Computed values

Compound & Symmetry & expt. & Method & Result \\
\hline
orthorhombic LuSi & Cmcm, orthorhombic & a = 4.15, c = 3.75 Å (on the paper's own axes) & BEEF-vdW & a 4.155 angstrom; length of lattice vector b 10.273 angstrom; length of lattice vector c 3.752 angstrom \\
orthorhombic CsYCdSe3 & Cmcm, orthorhombic & volume 30.91 Å³/atom (153 K, diffraction) & r²SCAN+rVV10 & volume per atom 31.1 A^3/atom \\
Heusler Ni2VGa & - & - & LAK & total magnetic moment per atom 0.00 μ_B/atom \\
cubic Cd2Re2O7 & Fd-3m, cubic & volume 12.13 Å³/atom (diffraction) & DFT (LDA) & volume per atom 11.8 A^3/atom \\
orthorhombic In2Te3 & Imm2, orthorhombic & - & optB88-vdW & a 4.427 angstrom; length of lattice vector b 13.287 angstrom; length of lattice vector c 6.273 angstrom \\
h-YMnO3 & P63cm, hexagonal & optical gap 1.35 eV (powder, absorption edge) & r²SCAN+U & computed smallest valence-to-conduction band separation at the same k-point 1.30 eV \\
NbFeSb half-Heusler & - & - & rev-vdW-DF2 & bulk modulus 172 GPa \\
orthorhombic KNb3O8 & Cmcm, orthorhombic & band gap 3.7 eV (powder) & DFT-r2SCAN & computed band gap 3.11 eV \\